Simulation summary

According to PBE0, orthorhombic BaPbPI (Pmm2, #25) has a computed band gap Eg of 1.26 eV.
At the PBE level, HfSnSi2O8 (P2) (-1% biaxial strain in the (010) plane) shows an atomic volume of 11.2 Å³ per atom.
According to PBEsol, Be4TiV (F-43m) has an atomic volume of 10.3 Å³ per atom.
According to HSE06@PBE, rutile SnO2 (P42/mnm) (+1.6% biaxial strain in the (001) plane) has a computed band gap Eg of 2.56 eV. Experimentally, unstrained SnO2 (P42/mnm) has a band gap of 3.6 eV (bulk).
At the SevenNet-l3i5+D3(BJ) (machine-learned potential) level, trigonal ordered In0.5Ga0.5S0.125Se0.875 (P3m1, #156) ((0001) biaxial strain, ε = -0.75%) shows an energy difference ΔE with respect to the unstrained lattice of 0.841 meV/atom and a mean in-plane stress (negative in compression) of -0.675 GPa.
At the GW (G0W0 from PBE) level, B1 magnesium sulfide (uniaxial ε_[001] = -1.5%, ε⊥ = 0) shows a computed band gap Eg of 4.20 eV.
According to LDA, rhombohedral vanadium diselenide (R3m, #160) (in the NbSe2 lattice) has an average DOS within approximately ±0.2 eV of the Fermi level of 0.684 states/eV per atom, a mean Fermi velocity ⟨vF⟩ of 1.834 10⁵ m/s, a spin polarisation of the electronic states near the Fermi level of -38.17 % and a highest spin magnetic moment among all atomic sites of 0.673 Bohr magnetons.
According to LDA, trigonal Al8NAs4Sb3 (P3m1, #156) (in the Ga8NAs4Sb3 lattice) has an average DOS within approximately ±0.4 eV of the Fermi level of 0.076 states/eV per atom.
At the LDA level, hexagonal NbMo3S8 (P-6m2, #187) (under uniaxial strain of -0.75% in the [0001] direction) shows an atomic volume of 17.0 Å³ per atom.
At the PET-OMat-S (machine-learned potential) level, rhombohedral Au4C3 (R-3m, #166) (remark: doubtful: it relaxed to a cell whose proportions differ from the given one's by over 8%) shows an atomic volume of 15.6 Å³ per atom.
According to PBE, BaAl4Si3 (P4/mmm) has an atomic volume of 21.6 Å³ per atom.
At the PET-MAD-S 1.6 (machine-learned potential) level, tetragonal Cu2PbGeS4 (I-4, #82) ((001) biaxial strain, ε = +2.4%) shows a min. optical phonon freq. at Γ (imag. as negative) of 39.71 cm⁻¹.
According to HSE06@PBE, hexagonal MoSSe (P-6m2, #187) has a computed band gap Eg of 1.18 eV. In the lab, MoSSe (Janus 1H monolayer, P3m1) shows an optical gap of 1.75 eV (monolayer, 77 K, photoluminescence).
At the TPSS level, tetragonal TiNbO4 (I-4m2, #119) (under uniaxial strain of -1.6% in the [110] direction) shows an average DOS within approximately ±0.2 eV of the Fermi level of 0.524 states/eV per atom, a spin polarisation of the electronic states near the Fermi level of 74.25 % and a highest spin magnetic moment among all atomic sites of 0.473 Bohr magnetons.
At the PW91 level, a sheet of GaSBr shows an E_vac − E_VBM of 6.48 eV.
According to PBE, orthorhombic ordered AgCl0.6I0.4 (Immm, #71) ((001) biaxial strain, ε = +3%) (remark: doubtful) has a mh* (harmonic average over directions) of 0.637 m₀.
At the PBEsol level, orthorhombic TiNbSi2 (Pmmm, #47) (under uniaxial strain of +3% in the [010] direction) shows an average DOS within approximately ±0.2 eV of the Fermi level of 0.603 states/eV per atom and a mean Fermi velocity ⟨vF⟩ of 4.440 10⁵ m/s.
According to PBEsol, rhombohedral iron platinum (R-3m, #166) (spin-paired calculation) has an a of 2.646 angstrom, a unit-cell parameter c of 12.55 angstrom, a ρ of 16.43 g/cc and a mean nearest-neighbor separation of 2.590 angstrom. Measurements on FePt (tetraferroplatinum, tetragonal, P4/mmm) find a density of 15.16 g/cm³.
At the HSE06 level, orthorhombic ordered Hf0.25Zr0.5Ti0.25O2 (Cmmm, #65) ((001) biaxial strain, ε = -3%) shows a computed band gap Eg of 4.24 eV.
According to PBE, Li2BiNbO6 (R-3) has a min. optical phonon freq. at Γ (imag. as negative) of 108.8 cm⁻¹.
At the PBE level, monoclinic AuInO3 (C2/c, #15) shows an atomic volume of 14.3 Å³ per atom.
At the MACE-MPA-0 (machine-learned potential) level, BaAg2S2 (P-3m1) (+3% biaxial strain in the (10-10) plane) shows an atomic volume of 25.7 Å³ per atom. In experiments on unstrained BaAg2S2 (P-3m1), the volume is 23.97 Å³/atom (diffraction).
According to LDA+SOC, rhombohedral GaSnN2 (R-3m, #166) (at a pressure of 7.5 GPa) has an average DOS within approximately ±0.2 eV of the Fermi level of 0.210 states/eV per atom and a mean Fermi velocity ⟨vF⟩ of 8.628 10⁵ m/s.
At the r²SCAN level, tetragonal perovskite barium titanate ((110) biaxial strain, ε = +2.4%) shows a CBM effective mass of 0.70 m₀. When unstrained BaTiO3 (P4mm) is measured, the electron mass is 6.5 m_e.
According to revPBE, CoNi2Fe2 (I4/mmm) has a total magnetic moment per atom of 1.70 Bohr magnetons per atom.
At the PBE level, cubic LiCo3C (Pm-3m, #221) (in the ScCo3C lattice) shows an average DOS within approximately ±0.2 eV of the Fermi level of 1.118 states/eV per atom, a spin polarisation of the electronic states near the Fermi level of -76.55 % and a highest spin magnetic moment among all atomic sites of 0.757 Bohr magnetons.
According to optB88-vdW, orthorhombic ordered W0.5Mo0.5PI (Pmc21, #26) ((010) biaxial strain, ε = -1.5%) has an average DOS within approximately ±0.4 eV of the Fermi level of 0.600 states/eV per atom.
At the PBE+SOC level, ZrSi (F-43m) (at 12 GPa) (remark: doubtful: the average over energy may be far from the value at the Fermi level itself, and can even change the other way) shows an average DOS within approximately ±0.2 eV of the Fermi level of 0.653 states/eV per atom.
According to LDA (VWN), B2 HgMn has a computed band gap Eg of 0.00 eV. As measured, it has a band gap of 0 eV (metallic, no gap).
At the PBEsol level, tetragonal TiGeO4 (P-421m, #113) (in the HfGeO4 lattice) (remark: doubtful) shows a relative permittivity εr (electronic contribution, averaged over directions) of 6.709 and a long-wavelength index of refraction (isotropic average) of 2.590.
At the PBEsol level, TiZr2O6 (Immm) (at 3 GPa) shows a computed band gap Eg of 1.74 eV.
According to MS2, ZrNb3O8 (Pmm2) (remark: doubtful: a missing or small moment may come from starting with too little spin, or none) has an average DOS within approximately ±0.4 eV of the Fermi level of 0.261 states/eV per atom.